First-principles data

We ran HSE12 on tetragonal Pt₅Au in P4/mmm, No. 123 (+1.2% isotropic strain within the (001) plane) and found that its volume is 15.6 Å³ per atom. We ran DFT-LDA on tetragonal ScAg₂In₄ in P4/mmm, No. 123 and found that its volume is 20.7 Å³ per atom. When cubic VRuIrGa in F4̄3m, No. 216 (at 1.5 gigapascals) is calculated with DFT-LDA, the volume is 13.1 Å³ per atom. We ran MACE-MPA-0+D3(BJ) (machine-learned potential) on N in P63/mmc (at 1.5 GPa) and found that its volume is 18.3 Å³ per atom. We ran HSE06 hybrid DFT on Te in P3121 and found that its volume is 36.5 Å³ per atom. In the lab, it shows a volume of 33.99 Å³/atom (diffraction). When wurtzite magnesium telluride in P6₃mc, No. 186 (-1.5% isotropic strain within the (0001) plane) is calculated with LAK, the volume is 34.0 Å³ per atom. In the lab, unstrained MgTe (P63mc) shows a volume of 33.00 Å³/atom (diffraction). We ran DFT-LDA on tetragonal LiCa₂PSe in P4/mmm, No. 123 (-1.5% isotropic strain within the (001) plane) and found that its volume is 23.8 Å³ per atom. When monoclinic CuBiO₂ in C2/m, No. 12 is calculated with MACE-MPA-0 (machine-learned potential), the volume is 17.5 Å³ per atom.